[GW (G0W0 from PBE)] FPPt [P3m1], under 2 GPa: theoretical band gap = 1.04 eV
[optB88-vdW] BaClP [I4mm] (remark: doubtful: the gap is so narrow that the bands may be crossed or inverted): theoretical band gap = 0.02 eV
[PBE] 2H-SiC [P63mc], -2% biaxial strain in the (0001) plane: theoretical band gap = 2.05 eV [expt.: unstrained SiC (2H, P63mc): band gap 3.3 eV (indirect)]
[PBEsol] Al8Fe4Y [I4/mmm], ε_biax = +1.6% in the (001) plane: theoretical band gap = 0.00 eV
[HSE06] SSeZn2 [P3m1], +3% biaxial strain in (0001), no Poisson relaxation: theoretical band gap = 2.25 eV
[revPBE] Cu3Ni2 [C2/m], ε_biax = +2% in the (001) plane: theoretical band gap = 0.00 eV
[HSEsol] GeSi11 [P-4m2], ε_biax = +2.4% in the (001) plane (remark: doubtful: the step to a band edge, which was taken from another method's bands, may not hold here): theoretical band gap = 0.68 eV
[WC] NiAs-type CrTe [P63/mmc]: theoretical band gap = 0.00 eV [expt.: band gap 0 eV (B8_1 (NiAs type), metallic, no gap)]
[HSE06@PBE] Ge2N8Si3Sn [Pm], +2.4% biaxial strain in (010), no Poisson relaxation: theoretical band gap = 3.23 eV
[PW91] Fe2RuPd2Ni3 [Pmm2], -0.75% biaxial strain in the (010) plane: theoretical band gap = 0.00 eV
[PBEsol] cubic BZO: theoretical band gap = 3.02 eV [expt.: band gap 4.76 eV (cubic perovskite, UV-visible transmittance)]
[PBE] HgPbSe2 [P-4m2] (remark: doubtful: the gap is so narrow that the bands may be crossed or inverted): theoretical band gap = 0.14 eV
[GLLB-SC] CFKO3Sr [P-6m2], same cell size and shape as KCaCO3F: theoretical band gap = 8.89 eV [expt.: unstrained CFKO3Sr (P-6m2): optical gap 6.36 eV (single crystal, UV transmission cut-off wavelength)]
[HSE06@PBE] cinnabar-type mercuric selenide, +4.5% biaxial strain in (10-10), no Poisson relaxation: theoretical band gap = 1.43 eV [expt.: unstrained HgSe (F-43m): band gap 0.0 eV (zero-gap material)]
[LDA] WMoS4 [P-6m2]: theoretical band gap = 0.84 eV [expt.: WMoS4 (alloy, P63/mmc): band gap 1.4 eV (photoluminescence at ambient conditions)]
[mBJ] AgAl5S8 [F-43m], under 3 GPa: theoretical band gap = 2.04 eV